First-principles data

Formula  Space group  System  Method  Remark  Result  experimental value
Mn2ScSbO6  Fm-3m  -  PBEsol  not the ground state  largest single-site spin moment (m_max) 4.598 Bohr magnetons  Mn2ScSbO6 (R3): ordered moment = 4.62 μB (for Mn, 4 K, neutron powder diffraction)
ordered PbTi0.5Hf0.5O3  Pmm2  -  LDA  -  lattice parameter a 3.982 Å; b lattice parameter 7.874 Å; lattice parameter c 4.134 Å; density ρ 9.439 g/cm³; mean nearest-neighbour distance 2.029 Å; minimum first-shell distance around Ti 1.776 Å  -
Sc2Ge2Te5  P-3m1  -  rVV10  -  E_f -0.67 eV/atom  -
Cu2MgSr2Bi2O8  I4/mmm  -  PBE+D3(BJ)  doubtful  D(E) averaged from about 0.4 eV below to about 0.4 eV above E_F 0.165 states/eV per atom  -
NbBiSe4  Cmmm  -  PET-OMat-S (machine-learned potential)  -  average volume per atom 28.8 Å3/atom  -
Zn5MnO6  P3m1  [11-20] axis strained uniaxially by +3%  PBE  -  average strain perpendicular to the loading direction -1.112 %  -
Co2Ni  Cm  +1% uniaxial strain along [001]  r2SCAN  -  average volume per atom 10.7 Å3/atom  -
Pb2ZrSnO6  P4mm  -  PBEsol  -  E_f -2.03 eV/atom  -